DFT results

We ran r²SCAN on LiMoTa2 (Fm-3m) (remark: without LO-TO splitting) and found that its top optical phonon is 457 cm⁻¹.
We ran SevenNet-0+D3(BJ) (machine-learned potential) on Al2InN3 (Immm) (remark: without LO-TO splitting) and found that its top optical phonon is 694 cm⁻¹.
We ran PET-OMAD-S (machine-learned potential) on Ba2ZrS4 (I4/mmm) (+1% biaxial strain in the (001) plane, other dimensions held) (remark: without LO-TO splitting) and found that its top optical phonon is 343 cm⁻¹.
We ran PBEsol on β-MoSi2 ([1-100] axis strained by +2.4%, remaining dimensions unchanged) (remark: without LO-TO splitting) and found that its top optical phonon is 409 cm⁻¹. In the lab, unstrained MoSi2 (I4/mmm) shows a highest zone-centre phonon of 440 cm⁻¹ (Raman scattering).
We ran PET-OMAD-S (machine-learned potential) on In2AlP2Sb (Imm2) (-0.75% biaxial strain in the (100) plane) (remark: without LO-TO splitting) and found that its top optical phonon is 375 cm⁻¹.
We ran PBEsol on a two-dimensional crystal of TiGePTe2 (in-plane strain: +2%, biaxial) (remark: without LO-TO splitting) and found that its top optical phonon is 284 cm⁻¹.
When AlGa2ScO6 (Cm) is calculated with PBE (remark: without LO-TO splitting), the top optical phonon is 737 cm⁻¹.
When Zn6SeS2Te3 (P31m) (under biaxial strain of -1.6% in the (0001) plane) is calculated with PET-OMat-S (machine-learned potential) (remark: without LO-TO splitting), the top optical phonon is 284 cm⁻¹.
When ordered Sc0.75In0.25N (P4/mmm) (-1% [100] uniaxial strain) is calculated with PBEsol (remark: without LO-TO splitting), the top optical phonon is 608 cm⁻¹.
We ran MACE-MPA-0 (machine-learned potential) on ordered Sc0.5In0.5N (R-3m) (biaxially strained by +2% in the (10-10) plane, cell otherwise fixed) (remark: without LO-TO splitting) and found that its top optical phonon is 474 cm⁻¹.
We ran PBE on ordered AlP0.5Sb0.5 (R3m) (biaxially strained by +1% in the (0001) plane, cell otherwise fixed) (remark: without LO-TO splitting) and found that its top optical phonon is 398 cm⁻¹.
When RbO4Cl (F-43m) (in the unit cell of CsO4Cl) is calculated with PBEsol+D3(BJ) (remark: without LO-TO splitting), the top optical phonon is 1031 cm⁻¹.
We ran PBEsol on a two-dimensional crystal of PtS2 (remark: without LO-TO splitting) and found that its top optical phonon is 336 cm⁻¹.
When C2Si (P3m1) (under biaxial strain of -3.6% in the (0001) plane) is calculated with Tersoff (force field) (remark: without LO-TO splitting), the top optical phonon is 1387 cm⁻¹.
When ordered Ba0.5Sr0.5TiO3 (Amm2) (under biaxial strain of +1% in the (001) plane) is calculated with PBEsol (remark: without LO-TO splitting), the top optical phonon is 688 cm⁻¹.
When rock-salt AgBr (Fm-3m) (+1% biaxial strain in the (111) plane) is calculated with PW91 (remark: without LO-TO splitting), the top optical phonon is 70 cm⁻¹. Experiment gives unstrained AgBr (Fm-3m) a highest zone-centre phonon of 79 cm⁻¹ (290 K, far-infrared reflection).
When MgCsCl3 (R-3m) is calculated with SevenNet-0 (machine-learned potential) (remark: without LO-TO splitting), the top optical phonon is 299 cm⁻¹.
When Al4YLa3O12 (Im-3m) (at a pressure of 3 GPa) is calculated with PET-OMat-S (machine-learned potential) (remark: without LO-TO splitting), the top optical phonon is 754 cm⁻¹.
When Li2AgBi (Cmcm) is calculated with PBE (remark: without LO-TO splitting), the top optical phonon is 340 cm⁻¹.
We ran PBE on AgMo (Cmmm) (remark: without LO-TO splitting) and found that its top optical phonon is 197 cm⁻¹.
When MoTiLa2N4 (P-6m2) is calculated with PET-MAD-S 1.6 (machine-learned potential) (remark: without LO-TO splitting), the top optical phonon is 701 cm⁻¹.
We ran PET-MAD-S 1.6 (machine-learned potential) on rocksalt HfC (Fm-3m) (remark: without LO-TO splitting) and found that its top optical phonon is 411 cm⁻¹.
We ran r²SCAN on beta-NiZn (Pm-3m) (remark: without LO-TO splitting) and found that its top optical phonon is 250 cm⁻¹.
We ran MACE-MPA-0+D3(BJ) (machine-learned potential) on ordered W0.25Mo0.75S2 (Imm2) (remark: without LO-TO splitting) and found that its top optical phonon is 485 cm⁻¹.